formula, space group, method, remark, average volume per atom [Å3/atom], expt.
MgZrIrIn, F-43m, PBEsol, -, 17.6, -
tetragonal Mn2CrGeN, I4/mcm, MACE-MPA-0 (machine-learned potential), doubtful, 11.0, -
hexagonal ScGe3 (scandium germanide), P63/mmc, r²SCAN, -, 18.4, -
cubic ordered Ta0.25Nb0.75Rh3, Im-3m, MS1, -, 14.3, -
SrMg2I6, C2/m, rev-vdW-DF2, -, 38.1, -
In3Al2As5, C2/m, PBEsol, -, 20.8, -
tetragonal intermetallic Ru2PtGa3, P4/mmm, PBEsol, -, 13.7, -
monoclinic ScPb2BiO6 (scandium lead bismuth oxide), P21/c, r2SCAN+rVV10, -, 13.9, -
monoclinic TiMoS4 (titanium molybdenum sulfide), Cm, rev-vdW-DF2, -, 18.1, -
vacancy-ordered double perovskite rubidium hexachlorotitanate(IV), Fm-3m, r²SCAN, -, 27.6, volume 27.13 Å³/atom (diffraction)
tetragonal HfNi2Si2 (hafnium nickel silicide), P4/nmm, PBEsol, -, 13.2, -
hexagonal Ba3SrCa2O6 (barium strontium calcium oxide), P-62m, r²SCAN, -, 17.6, -
Rb2MnHgCl6, R-3, HSE06, not the ground state, 27.7, -
Ni3Sb, I4/mmm, PET-OMat-S (machine-learned potential), -, 12.9, Ni3Sb (Pmmn): volume 13.02 Å³/atom (diffraction)
rhombohedral intermetallic Sc4IrCu2In, R-3m, r²SCAN, -, 18.3, -
Nb4W2Si3Ge, Amm2, MACE-MPA-0 (machine-learned potential), -, 15.4, -
tetragonal NpS2 (neptunium sulfide), P4/nmm, PET-OMat-S (machine-learned potential), -, 19.8, -
orthorhombic calcium scandium oxide, Cmcm, SevenNet-0 (machine-learned potential), -, 12.1, CaSc2O4 (Pnma): volume 12.20 Å³/atom (diffraction)
Sr2ZnSeO6, Fm-3m, PBEsol+U, -, 11.5, -
high-pressure uranic oxide, -, MACE-MPA-0 (machine-learned potential), -, 13.9, UO3 (Pm-3m): volume 18.06 Å³/atom (diffraction)
orthorhombic intermetallic Ti2WNi, Cmmm, HSE06, "doubtful: the cells may be in different spin or electronic states, so their differences needn't come from the stated change", 14.7, -
monoclinic ZnHg2SeTe2, C2, PET-OMAD-S (machine-learned potential), doubtful: it relaxed to a cell whose proportions differ from the given one's by over 8%, 27.1, -
LuCu2Si2, I4/mmm, SevenNet-l3i5 (machine-learned potential), -, 15.3, -
orthorhombic intermetallic Nb5Fe, Cmmm, MACE-MPA-0 (machine-learned potential), -, 17.0, -